At the PET-OMAD-S (machine-learned potential) level, LaSi2 (space group P4132) shows a volume of 21.6 Å³/atom.
According to PET-OMAD-S (machine-learned potential), C16 Zr2Ni (space group I4/mcm) ((001) in-plane biaxial strain of +2%) has a volume of 18.0 Å³/atom. Experiment gives unstrained Zr2Ni (I4/mcm) a volume of 18.47 Å³/atom (diffraction).
According to PBE, Mg5Zn2O7 (space group I4/mmm) (uniaxially strained by +2.4% along [001]) has a volume of 9.9 Å³/atom.
At the LDA level, dibarium titanate (space group I4/mmm) shows a volume of 14.5 Å³/atom. In experiments on Ba2TiO4 (P21/c), the volume is 17.65 Å³/atom (diffraction).